Computed values

[r2SCAN+D3(BJ)-ATM] Ra2AsI in R-3m, (11-20) surface, 7.4 Å film: surface energy = 0.61 J/m2
[DFT (PBEsol)] CaZnGe in P6_3/mmc, (11-20) surface plane, 4.2 Å film: surface energy = 1.07 J/m2
[r2SCAN+SOC] GaAl2B2N5 in Imm2, (010) surface, 21.4 Å film: computed minimum vertical band gap = 2.460 eV
[PET-MAD-S 1.6+D3(BJ) (machine-learned potential)] Be2Zn3SSe4 in Cm, (010) surface plane, 3.8 Å film: surface energy = 0.50 J/m2
[DFT (r2SCAN)] In2Ga2AlAs5 in I-4m2: lattice parameter a = 4.124 Å, length of lattice vector c = 29.34 Å
[PET-OMat-S (machine-learned potential)] YAgIn5 in P4/mmm, cadmium incorporated on the silver sublattice (Cd_Ag), 1 in 4: substitution energy = 0.34 eV
[DFT (r2SCAN)] Ac2VAlO6 in Fm-3m: lattice parameter a = 7.826 Å
[DFT (r2SCAN)] Mg6InGa5 in C2/m, (010) surface, 6.4 Å film: density of states within about 0.2 eV of the Fermi energy = 0.452 states/eV per atom
[DFT (r2SCAN)] Sc3Te4 in Cmmm, bromine incorporated on the tellurium sublattice (Br_Te) (5-fold site), 1 in 16: density of states within about 0.4 eV of the Fermi energy = 0.450 states/eV per atom
[hybrid DFT (HSE06)] M-yttrium niobate, sodium incorporated on the niobium sublattice (Na_Nb), 1 in 4: substitution energy = 12.73 eV
[hybrid DFT (HSE06)] FePt5 in P-62m, (10-10) surface, 4.1 Å film: magnetization M = 1.16 μ_B/atom
[hybrid DFT (HSE06)] Ti2RuRh in Fm-3m, (110) surface plane, 8.6 Å film: E_vac − E_F = 4.56 eV
[MACE-MPA-0 (machine-learned potential)] SrSc2In3 in P4/mmm: formation enthalpy = -0.41 eV/atom
[vdW-DF2] TiVCrMn in P4mm, (110) surface plane, 6.1 Å film (remark: doubtful: it includes the strain energy of another functional's geometry): surface energy = 2.15 J/m2
[HSEsol] iridium monoboride in Pnma, (010) surface plane, 7.7 Å film: computed bandgap energy = 0.00 eV
[r2SCAN+rVV10] Se18S8I in P1, far pair: computed energy separation between the highest filled and lowest empty states = 0.000 eV
[DFT (LDA)] ReSTe in P-1, atomically thin sheet, 1 layer (remark: doubtful: it includes the strain energy of another functional's geometry): formation enthalpy = -0.38 eV/atom
[optB88-vdW] Pt4NiCuAl9 in P1, neutral Pt vacancy (site 4 of 4), 45-atom cell: density of states within about 0.4 eV of the Fermi energy = 0.442 states/eV per atom
[DFT (PBEsol)] Fe2Pt3 in Fdd2, (010) surface plane, 9.7 Å film (remark: doubtful: the cells may differ in a second way, such as a distortion that only some of them made, so their differences needn't come from the stated change): E_vac − E_F = 4.70 eV
[hybrid DFT (HSE06)] Zr4NiZn3 in P4/mmm, (110) surface plane, 6.9 Å film (remark: doubtful: it includes the strain energy of another functional's geometry): surface energy = 1.73 J/m2
[DFT (r2SCAN)] Pt2Ni8Ga in C2/m, (110) surface plane, 6.9 Å film: average nearest-neighbour interatomic distance = 2.427 Å, film thickness (nucleus to nucleus) = 6.215 Å, min. internuclear distance = 2.360 Å
[DFT (PBEsol)] Mg3MnO4 in I4/mmm, (100) surface plane, 4.3 Å film (remark: not the ground state): magnetization M = 0.62 μ_B/atom
[TPSSh] Cd2ZnHg5S2Te6 in Cm: computed bandgap energy = 0.36 eV
[PET-OMat-S (machine-learned potential)] Hf2Mo2C3 in C2/m: V/N = 12.9 A^3/atom
[TPSSh] gallium arsenide in P4_2/mnm: computed bandgap energy = 1.27 eV; vs experimental value: GaAs (phase not stated): band gap = 1.43 eV (E0 gap)
[rVV10] RhMn3Te8 in R-3m, atomically thin sheet, 2 layers: E_vac − E_F = 4.90 eV
[hybrid DFT (HSE06)] Mg2CuAs2O8 in P-1, (001) surface plane, 6.2 Å film: computed bandgap energy = 4.04 eV
[DFT (r2SCAN)] Pt7AlGe2 in I4/mmm, (100) surface plane, 6.0 Å film: surface energy = 1.66 J/m2
[PET-OMAD-S (machine-learned potential)] HfScZnAl3 in R3m: formation energy referenced to the R-3m phases of Sc2ZnAl3 and Hf2ZnAl3 = 17.10 meV per atom
[hybrid DFT (HSE06)] V7Co in I4/mmm, (100) surface plane, 10.3 Å film: computed bandgap energy = 0.00 eV
[r2SCAN+rVV10] Sn4Ge4Se3STe4 in Cm: harmonic mean of the directional hole effective masses = 0.249 m0, formation energy referenced to the Pm phases of SnGeSTe and SnGeSeTe = 2.572 meV per atom
[DFT (r2SCAN)] alpha-vanadium pentoxide (remark: doubtful: two programs disagree under PBEsol): length of lattice vector c = 4.271 Å; vs experimental value: a = 3.571, b = 11.544, c = 4.383 Å (diffraction, on the paper's own axes)